Relaxed structures from a DFT study of As on Zn's site in ZnTe (F-43m)

They can include metastable forms, forms that only their symmetry keeps from distorting, and reference structures, such as a clean host or a free molecule. Many lattices were held, and may come from another functional.

A supercell with the defect (1 As, 32 Te and 31 Zn atoms, charge +1), relaxed in r2SCAN:
64
Lattice="0 12.228 0 -12.228 0 0 0 0 12.228" pbc="T T T"
Zn -6.115 -0.001 -0.001
Zn -3.104 3.102 0.037
Zn -6.114 6.114 -0.001
Zn -9.129 9.124 0.037
Te -4.596 1.529 1.529
Te -7.635 4.593 1.533
Te -1.531 4.595 1.528
Te -10.7 7.631 1.529
Te -4.595 7.633 1.536
Te -7.634 10.696 1.528
Te -10.614 1.615 1.614
Te -1.618 10.611 1.617
Zn -3.103 0.037 3.101
Zn -6.115 3.061 3.061
Zn -0.041 3.1 3.099
Zn -9.166 6.113 3.061
Zn -3.063 6.112 3.063
Zn -12.193 9.124 3.101
Zn -6.116 9.165 3.063
Zn -9.13 12.187 3.099
Te -7.636 1.533 4.591
Te -1.531 1.528 4.594
Te -10.694 4.592 4.591
Te -4.587 4.585 4.585
Te -7.642 7.64 4.585
Te -1.536 7.632 4.595
Te -10.7 10.696 4.594
Te -4.595 10.692 4.594
Zn -6.114 0.001 6.113
Zn 0 0 6.113
Zn -9.166 3.061 6.113
Zn -3.062 3.063 6.112
Zn -12.226 6.113 6.113
Zn -6.113 6.114 6.112
Zn -9.164 9.164 6.111
Zn -3.062 9.166 6.116
Te -10.699 1.529 7.632
Te -4.594 1.535 7.633
Te -7.641 4.585 7.638
Te -1.535 4.594 7.633
Te -10.692 7.633 7.633
Te -4.586 7.641 7.64
Te -7.634 10.692 7.633
Te -1.529 10.699 7.633
Zn -9.127 0.037 9.125
Zn -12.191 3.101 9.126
Zn -0.038 9.125 9.126
Zn -3.102 12.19 9.127
Zn -6.115 3.063 9.164
Zn -9.163 6.111 9.162
Zn -3.062 6.116 9.165
Zn -6.112 9.165 9.164
Te -1.618 1.617 10.611
Te -10.612 10.611 10.61
Te -7.633 1.529 10.697
Te -10.698 4.595 10.696
Te -4.595 4.595 10.691
Te -7.634 7.633 10.691
Te -1.53 7.632 10.698
Te -4.595 10.697 10.698
As -0.002 -0.001 12.226
Zn -9.128 3.1 12.188
Zn 0.001 6.113 12.226
Zn -3.102 9.125 12.191

A supercell with the defect (1 As, 108 Te and 107 Zn atoms, charge +1), relaxed in r2SCAN:
216
Lattice="0 18.342 0 -18.342 0 0 0 0 18.342" pbc="T T T"
Zn -12.207 0 0
Zn -6.135 0 0
As 0 0 0
Zn -9.171 3.06 0
Zn -3.107 3.106 0.041
Zn -12.216 6.126 -0.002
Zn -6.126 6.126 0.002
Zn 0 6.135 0
Zn -15.281 9.171 0
Zn -9.171 9.171 0
Zn -3.061 9.171 0
Zn -12.216 12.216 0.002
Zn -6.126 12.216 -0.002
Zn 0 12.207 0
Zn -15.236 15.235 0.041
Zn -9.171 15.281 0
Te -10.695 1.531 1.53
Te -4.601 1.53 1.53
Te -13.743 4.599 1.535
Te -7.644 4.588 1.528
Te -1.53 4.601 1.53
Te -16.811 7.646 1.53
Te -10.696 7.646 1.531
Te -4.588 7.644 1.528
Te -13.754 10.698 1.528
Te -7.646 10.696 1.531
Te -1.53 10.696 1.53
Te -16.812 13.741 1.53
Te -4.598 13.743 1.535
Te -10.698 13.754 1.528
Te -13.741 16.812 1.53
Te -7.646 16.812 1.53
Te -16.723 1.619 1.618
Te -1.618 16.724 1.618
Zn -9.171 0 3.061
Zn -3.107 0.041 3.107
Zn -12.218 3.06 3.06
Zn -6.127 3.067 3.067
Zn -0.041 3.106 3.107
Zn -15.282 6.124 3.06
Zn -9.17 6.116 3.059
Zn -3.067 6.126 3.067
Zn -12.226 9.172 3.059
Zn -6.117 9.17 3.059
Zn 0 9.171 3.061
Zn -15.275 12.215 3.067
Zn -9.172 12.225 3.059
Zn -3.06 12.217 3.06
Zn -18.301 15.235 3.107
Zn -12.216 15.275 3.067
Zn -6.125 15.282 3.06
Zn -15.236 18.301 3.107
Te -13.743 1.536 4.598
Te -7.644 1.528 4.588
Te -1.53 1.53 4.601
Te -16.806 4.599 4.598
Te -10.697 4.588 4.588
Te -4.587 4.587 4.587
Te -13.754 7.645 4.588
Te -7.642 7.642 4.586
Te -1.528 7.644 4.588
Te -16.814 10.698 4.588
Te -10.699 10.7 4.586
Te -4.588 10.697 4.588
Te -1.535 13.743 4.598
Te -13.755 13.755 4.587
Te -7.645 13.754 4.588
Te -16.812 16.812 4.601
Te -10.698 16.814 4.588
Te -4.598 16.807 4.598
Zn -6.126 0.002 6.126
Zn 0 0 6.135
Zn -15.282 3.06 6.125
Zn -9.17 3.059 6.117
Zn -3.067 3.067 6.127
Zn -12.226 6.116 6.116
Zn -6.116 6.116 6.116
Zn -0.002 6.126 6.126
Zn -15.283 9.172 6.117
Zn -9.171 9.171 6.115
Zn -3.059 9.17 6.117
Zn -12.226 12.226 6.116
Zn -6.116 12.226 6.116
Zn 0.002 12.216 6.126
Zn -15.275 15.275 6.127
Zn -9.172 15.283 6.117
Zn -3.06 15.282 6.125
Zn -12.216 18.34 6.126
Te -16.811 1.531 7.646
Te -10.696 1.532 7.646
Te -4.588 1.528 7.644
Te -13.754 4.588 7.645
Te -7.642 4.587 7.642
Te -1.528 4.588 7.644
Te -16.81 7.646 7.646
Te -10.699 7.643 7.643
Te -4.586 7.642 7.642
Te -13.755 10.7 7.642
Te -7.643 10.699 7.643
Te -1.531 10.696 7.646
Te -16.814 13.754 7.644
Te -10.699 13.756 7.642
Te -4.588 13.754 7.645
Te -13.754 16.814 7.644
Te -7.646 16.811 7.646
Te -1.53 16.812 7.646
Zn -15.281 0 9.171
Zn -9.171 0 9.171
Zn -3.061 0 9.171
Zn -12.226 3.059 9.172
Zn -6.117 3.059 9.17
Zn 0 3.06 9.171
Zn -15.283 6.116 9.172
Zn -9.171 6.115 9.171
Zn -3.059 6.116 9.17
Zn -12.227 9.171 9.171
Zn -6.115 9.171 9.171
Zn 0 9.171 9.171
Zn -15.283 12.225 9.17
Zn -9.171 12.227 9.171
Zn -3.059 12.225 9.172
Zn -12.226 15.283 9.17
Zn -6.117 15.283 9.172
Zn 0 15.281 9.171
Te -13.754 1.528 10.698
Te -7.646 1.532 10.696
Te -1.53 1.531 10.695
Te -16.814 4.588 10.698
Te -10.699 4.587 10.699
Te -4.588 4.588 10.697
Te -13.755 7.642 10.699
Te -7.643 7.643 10.699
Te -1.531 7.646 10.696
Te -16.81 10.696 10.696
Te -10.699 10.699 10.699
Te -4.586 10.7 10.699
Te -13.754 13.754 10.697
Te -7.642 13.756 10.699
Te -1.528 13.754 10.698
Te -16.811 16.812 10.695
Te -10.696 16.811 10.696
Te -4.588 16.814 10.698
Zn -12.216 0.002 12.216
Zn 0 0 12.207
Zn -15.275 3.067 12.216
Zn -9.172 3.059 12.226
Zn -3.06 3.06 12.218
Zn -12.226 6.116 12.226
Zn -6.116 6.116 12.226
Zn 0.002 6.126 12.216
Zn -15.283 9.17 12.226
Zn -9.171 9.171 12.227
Zn -3.059 9.172 12.226
Zn -12.226 12.226 12.226
Zn -6.116 12.226 12.226
Zn -0.002 12.216 12.216
Zn -15.282 15.282 12.218
Zn -9.17 15.283 12.226
Zn -3.067 15.275 12.216
Zn -6.126 18.34 12.216
Te -16.812 1.53 13.741
Te -4.598 1.536 13.743
Te -1.535 4.599 13.743
Te -16.806 13.743 13.743
Te -13.743 16.807 13.743
Te -1.53 16.812 13.741
Te -10.698 1.528 13.754
Te -13.755 4.587 13.755
Te -7.645 4.588 13.754
Te -16.814 7.644 13.754
Te -10.699 7.642 13.755
Te -4.588 7.645 13.754
Te -13.754 10.697 13.754
Te -7.642 10.7 13.755
Te -1.528 10.698 13.754
Te -10.697 13.754 13.754
Te -4.587 13.755 13.755
Te -7.644 16.814 13.754
Zn -15.236 0.041 15.236
Zn -18.301 3.106 15.236
Zn -0.041 15.235 15.236
Zn -3.107 18.301 15.236
Zn -9.171 0 15.281
Zn -12.216 3.067 15.275
Zn -6.125 3.06 15.282
Zn -15.275 6.126 15.275
Zn -9.172 6.116 15.283
Zn -3.06 6.124 15.282
Zn -12.226 9.17 15.283
Zn -6.117 9.172 15.283
Zn 0 9.171 15.281
Zn -15.282 12.217 15.282
Zn -9.17 12.225 15.283
Zn -3.067 12.215 15.275
Zn -12.218 15.282 15.282
Zn -6.127 15.275 15.275
Te -1.618 1.619 16.723
Te -16.723 16.724 16.723
Te -13.741 1.53 16.812
Te -7.646 1.531 16.811
Te -16.812 4.601 16.812
Te -10.698 4.588 16.814
Te -4.598 4.599 16.806
Te -13.754 7.644 16.814
Te -7.646 7.646 16.81
Te -1.53 7.646 16.811
Te -16.811 10.696 16.811
Te -10.696 10.696 16.81
Te -4.588 10.698 16.814
Te -13.743 13.743 16.806
Te -1.53 13.741 16.812
Te -7.644 13.754 16.814
Te -10.695 16.812 16.811
Te -4.601 16.812 16.812
Zn -15.236 3.106 18.301
Zn -3.107 15.235 18.301

A supercell with the defect (1 As, 32 Te and 31 Zn atoms, charge +1), relaxed in HSE06 with r2SCAN's correction to the forces for the k-mesh:
64
Lattice="0 12.2754 0 -12.2754 0 0 0 0 12.2754" pbc="T T T"
Zn -3.115 3.11 0.042
Zn -6.14 6.137 0.003
Zn -0.001 6.135 0
Zn -9.167 9.161 0.041
Zn -6.14 12.273 0.001
Te -4.614 1.537 1.535
Te -7.664 4.612 1.539
Te -1.534 4.615 1.534
Te -10.739 7.663 1.535
Te -4.607 7.669 1.538
Te -7.661 10.741 1.534
Te -10.666 1.61 1.609
Te -1.603 10.674 1.602
Zn -3.112 0.037 3.111
Zn -6.14 3.074 3.078
Zn -0.043 3.11 3.114
Zn -9.202 6.136 3.078
Zn -3.076 6.137 3.076
Zn -12.24 9.163 3.111
Zn -6.139 9.2 3.076
Zn -9.166 12.233 3.114
Te -7.666 1.542 4.609
Te -1.536 1.537 4.612
Te -10.733 4.61 4.609
Te -4.602 4.607 4.602
Te -7.668 7.673 4.602
Te -1.539 7.668 4.607
Te -10.739 10.74 4.612
Te -4.607 10.738 4.607
Zn -9.204 3.072 6.142
Zn -3.078 3.074 6.14
Zn -6.139 6.136 6.138
Zn -0.002 6.136 6.139
Zn -9.201 9.197 6.139
Zn -3.076 9.2 6.139
Zn -6.14 12.273 6.139
Zn -0.001 12.274 6.138
Te -10.74 1.536 7.662
Te -4.609 1.543 7.665
Te -7.669 4.606 7.668
Te -1.539 4.611 7.665
Te -10.733 7.667 7.665
Te -4.602 7.673 7.668
Te -7.664 10.736 7.664
Te -1.534 10.742 7.661
Zn -9.166 0.035 9.166
Zn -12.241 3.109 9.167
Zn -6.142 3.073 9.203
Zn -9.202 6.133 9.202
Zn -3.078 6.137 9.202
Zn -6.139 9.197 9.201
Zn -0.042 9.161 9.165
Zn -3.115 12.234 9.166
Te -7.663 1.536 10.739
Te -1.61 1.609 10.667
Te -10.739 4.613 10.738
Te -4.61 4.611 10.734
Te -7.665 7.667 10.733
Te -1.535 7.663 10.739
Te -10.666 10.666 10.666
Te -4.612 10.74 10.738
Zn -9.166 3.11 12.24
Zn -3.111 9.164 12.239
As -12.273 0.002 12.274

A supercell with the defect (1 As, 32 Te and 31 Zn atoms, charge +1), relaxed in PBEsol with r2SCAN's correction to the forces for the k-mesh:
64
Lattice="0 12.1413 0 -12.1413 0 0 0 0 12.1413" pbc="T T T"
Zn -3.079 3.075 0.039
Zn -6.073 6.069 0.002
Zn -0.002 6.069 0.002
Zn -9.066 9.062 0.039
Zn -6.073 12.139 0.002
As -0.002 12.139 0.002
Te -4.562 1.521 1.517
Te -7.578 4.563 1.523
Te -1.517 4.566 1.517
Te -10.62 7.579 1.517
Te -4.559 7.582 1.523
Te -7.576 10.624 1.517
Te -10.531 1.611 1.607
Te -1.607 10.534 1.607
Zn -6.072 3.04 3.044
Zn -9.101 6.069 3.044
Zn -3.044 6.068 3.044
Zn -6.073 9.098 3.044
Zn -3.079 0.035 3.079
Zn -0.039 3.075 3.079
Zn -12.106 9.062 3.079
Zn -9.066 12.102 3.079
Te -7.578 1.526 4.559
Te -1.517 1.521 4.562
Te -10.615 4.563 4.559
Te -4.553 4.556 4.553
Te -7.585 7.589 4.553
Te -1.523 7.582 4.559
Te -10.62 10.624 4.562
Te -4.559 10.619 4.559
Zn -9.101 3.04 6.073
Zn -3.044 3.04 6.072
Zn -6.073 6.069 6.073
Zn -0.002 6.069 6.073
Zn -9.101 9.098 6.072
Zn -3.044 9.098 6.073
Zn -6.073 12.139 6.073
Zn -0.002 12.139 6.073
Te -10.62 1.521 7.576
Te -4.559 1.526 7.578
Te -7.585 4.556 7.585
Te -1.523 4.563 7.578
Te -10.615 7.582 7.578
Te -4.553 7.589 7.585
Te -7.578 10.619 7.578
Te -1.517 10.624 7.576
Zn -9.066 0.035 9.066
Zn -6.073 3.04 9.101
Zn -12.106 3.075 9.066
Zn -9.101 6.068 9.101
Zn -3.044 6.069 9.101
Zn -6.072 9.098 9.101
Zn -0.039 9.062 9.066
Zn -3.079 12.102 9.066
Te -1.607 1.611 10.531
Te -10.531 10.534 10.531
Te -7.576 1.521 10.62
Te -10.62 4.566 10.62
Te -4.559 4.563 10.615
Te -7.578 7.582 10.615
Te -1.517 7.579 10.62
Te -4.562 10.624 10.62
Zn -9.066 3.075 12.106
Zn -3.079 9.062 12.106
